Computed values

PBEsol gives ordered Mg$_{0.5}$Zn$_{0.5}$O (Pmc2$_{1}$, #26) (+1.6% strain along the [100] axis, no transverse cell relaxation) a lowest q = 0 optical phonon frequency ν$_{opt}$ (minus sign if imaginary) of 100.3 1/cm.
PBEsol gives rock-salt GaAs (Fm-3m) a density of states N(E) averaged over approximately E$_{F}$ ± 0.2 eV of 0.577 states/eV per atom and an average electron speed at the Fermi level of 9.401 10⁵ m/s.
PW91 predicts that Ga4N2PAs (P3m1) has a density of states N(E) averaged over approximately E$_{F}$ ± 0.2 eV of 0.072 states/eV per atom.
PBEsol predicts that SbFeO$_{3}$ (R3c, #161) (under biaxial strain of +0.5% in the (0001) plane) has a volume per atom of 12.4 A^3/atom.
PBE0@PBE gives ordered Ge$_{1.5}$Si$_{1.5}$N$_{4}$ (Pm, #6) ([100]–[010] shear strain: +4.5%) a calculated minimum direct energy gap of 5.615 eV.
PBE+D3(BJ) predicts that Al$_{2}$ZnSiO$_{6}$ (P$\bar{3}$m1, #164) has a volume per atom of 10.3 A^3/atom.
PBEsol0 gives ScAgSSe (Cc, #9) a calculated minimum direct energy gap of 3.595 eV.
GFN1-xTB (tight binding) gives AlB$_{7}$N$_{8}$ (P$\bar{6}$m2, #187) a volume per atom of 10.3 A^3/atom.
PBEsol predicts that WHfO$_{5}$ (Pmc2$_{1}$, #26) has an electron effective mass of 1.71 m_e.
PBEsol predicts that sodium bismuthate (R$\bar{3}$, #148) (using the NaNbO$_{3}$ cell parameters) has an electron effective mass of 0.37 m_e.
LDA (VWN) predicts that MoHfP$_{2}$ (Imm2, #44) (under uniaxial strain of -2.4% in the [001] direction) (remark: doubtful) has a density of states N(E) averaged over approximately E$_{F}$ ± 0.2 eV of 0.186 states/eV per atom.
Measurements on CuInO2 (R-3m) at ambient pressure find a volume of 13.60 Å³/atom (diffraction). PET-OMAD-S (machine-learned potential) predicts that copper indium oxide (P4mm, #99) (external pressure of 8 GPa) has a volume per atom of 11.1 A^3/atom.
PBE gives LaBi3 (Pm-3m) a B$_{0}$ of 52 GPa.
revTPSS predicts that HfWO4 (P4/mmm) has a density of states N(E) averaged over approximately E$_{F}$ ± 0.2 eV of 0.679 states/eV per atom.
PET-OMat-S (machine-learned potential) predicts that AgCuBr2 (P3m1) (+1.5% biaxial strain in the (0001) plane, other dimensions held) has a total energy per atom referenced to zero strain of 2.404 meV per atom and a half-trace of the in-plane stress tensor (compression negative) of 0.931 GPa.
PBE gives MnVHf (Imma, #74) a mass density of 10.35 g/cm^3, a mean nearest-neighbour distance of 2.649 Å, a unit-cell parameter a of 5.035 Å, a b of 5.135 Å, a length of lattice vector c of 7.056 Å and an average distance from the Hf site to its 16 nearest neighbors of 2.996 Å.